Computed values

With PET-MAD-S 1.6 (machine-learned potential), we obtain for orthorhombic Zn3PbSn2As5P [I2_12_12_1] an atomic volume of 25.3 Å³/atom.
With GFN1-xTB (tight binding), we obtain for monoclinic ordered Al0.6Ga0.4P0.8Sb0.2 [Cm] an atomic volume of 22.5 Å³/atom.
Calculations on rutile MgF2 [P4_2/mnm] with r2SCAN+D4 yield an atomic volume of 10.8 Å³/atom. In experiments on MgF2 (P42/mnm), the volume is 10.88 Å³/atom (diffraction).
Calculations on rhombohedral MgCoTi2O6 [R3] with PET-OMat-S (machine-learned potential) yield an atomic volume of 10.6 Å³/atom.
Calculations on trigonal LuY2Ni3Sb3 [P3m1] with PBE yield an atomic volume of 21.1 Å³/atom.
With GFN1-xTB (tight binding), we obtain for monoclinic Al3P2As [Cm] an atomic volume of 21.4 Å³/atom.
Calculations on tetragonal Nb2SiC [P4/mmm] with PET-OMAD-S (machine-learned potential) yield an atomic volume of 13.8 Å³/atom.
With LDA, we obtain for Mg3AlCd3 [Cm] an atomic volume of 19.7 Å³/atom.
With PET-MAD-S 1.6 (machine-learned potential), we obtain for β-pyrochlore CsW2O6 an atomic volume of 15.3 Å³/atom.
With LDA, we obtain for trigonal ZnSiN2 [P3m1] an atomic volume of 10.2 Å³/atom.
With PBE, we obtain for Sn2Si3C2Ge3 [Cm] an atomic volume of 19.2 Å³/atom.
With PBEsol, we obtain for face-centered cubic Li an atomic volume of 20.2 Å³/atom. In experiments on Li (Fm-3m), the volume is 21.35 Å³/atom (diffraction).